Calculated properties

Compound & Symmetry & Case & Theory & Remark & Result & observed \\
\hline
Sn₂GeCdO₄ & - & ultrathin sheet & HSE06@PBE & doubtful & CBM depth below vacuum 2.9 eV & - \\
PtAuIn4 & R-3m & - & DFT (PBE) & - & calculated bandgap energy 0.0 eV & - \\
FeSi-type PtAl & - & - & TPSS & doubtful & density of states N(E) averaged over approximately E_F ± 0.2 eV 0.176 states/eV per atom & - \\
rhombohedral Sb₂Se₂Te & R3̄m & (0001) in-plane biaxial strain of +2%, no out-of-plane cell relaxation & HSE06@PBE & - & calculated bandgap energy 0.5 eV & - \\
tetragonal ordered Hf₀.₅Ti₀.₅N & P4/nmm & - & DFT (LDA) & - & calculated bandgap energy 0.0 eV & - \\
orthorhombic BaPbTi₂O₆ & Pmm2 & +3% [001]/[010] shear strain & DFT (PBEsol) & doubtful & directionally averaged hole effective mass (harmonic mean) 0.888 m0 & - \\
tetragonal SnMgO₂ & P4mm & - & r2SCAN+D3(BJ) & - & cell volume per atom 17 Å³ per atom & - \\
tetragonal HgF & I4/mmm & - & r2SCAN+D3(BJ) & - & E_form -1.3 eV atom⁻¹ & formation enthalpy -246.2 kJ/mol (298 K) \\
tetragonal NaBr₂F & P4/mmm & - & PET-MAD-S 1.6 (machine-learned potential) & - & E_form -1.4 eV atom⁻¹ & - \\
orthorhombic LiBiI₄ & Imma & (001) in-plane biaxial strain of +1%, no out-of-plane cell relaxation & PBE+D3(BJ) & doubtful & directionally averaged hole effective mass (harmonic mean) 0.830 m0 & - \\
trigonal InAl₂Sb₂As & P3m1 & 6 GPa & DFT (LDA) & - & cell volume per atom 26 Å³ per atom & - \\
B2 TiRu & Pm3̄m & -0.8% isotropic strain within the (001) plane & PET-OMAD-S (machine-learned potential) & without LO-TO splitting & highest optical phonon frequency at Γ 223 1/cm & - \\
trigonal Mo₄S₄Se₃Te & P3m1 & - & GFN1-xTB (tight binding) & doubtful: it relaxed to a cell whose proportions differ from the given one's by over 8% & electron band mass 0.85 m0 & - \\
zinc blende ZnS & F4̄3m & - & revPBE & - & cell volume per atom 21 Å³ per atom & volume 19.84 Å³/atom (diffraction) \\
tetragonal MgGeO₂ & P4/nmm & - & rev-vdW-DF2 & - & directionally averaged hole effective mass (harmonic mean) 1.149 m0 & - \\
tetragonal PbTiO3 & P4mm & -2% biaxial strain in the (001) plane & DFT (r2SCAN) & - & strain energy 5.150 meV per atom; average in-plane stress (tensile positive) -3.211 GPa & - \\
trigonal CoPt₂Ni & P3m1 & - & DFT (r2SCAN) & - & net spin moment 0.9 μB/atom & - \\
trigonal BAlN₂ & P3m1 & - & DFT (PBEsol) & - & lowest zone-center optical phonon frequency (negative if imaginary) 157.0 1/cm & - \\
rhombohedral SrAl₂HfO₆ & R32 & 4 GPa & SevenNet-l3i5 (machine-learned potential) & - & cell volume per atom 10 Å³ per atom & - \\
orthorhombic NaCoO₂ & Pmmn & - & MACE-MPA-0 (machine-learned potential) & doubtful: it relaxed to a cell whose proportions differ from the given one's by over 8% & relative energy vs. the R3̄m polymorph 14.84 meV per atom & - \\
zinc-blende ZnSe & F-43m & - & HSE06@PBE & - & calculated direct band gap 2.119 eV & band gap 2.7 eV (bulk) \\
trigonal YAlBN₃ & P3m1 & - & SevenNet-l3i5 (machine-learned potential) & - & cell volume per atom 12 Å³ per atom & - \\
ScBN2 & P-6m2 & - & rev-vdW-DF2 & - & crystal density 2.456 g/cc; ⟨d_NN⟩ 1.828 Å; a-axis length 3.166 Å; unit cell dimension c 6.527 Å; Sc-site bond length averaged over the 3 nearest neighbours 1.828 Å & - \\
cubic PbGe & F4̄3m & - & MS2 & - & density of states N(E) averaged over approximately E_F ± 0.2 eV 0.150 states/eV per atom & - \\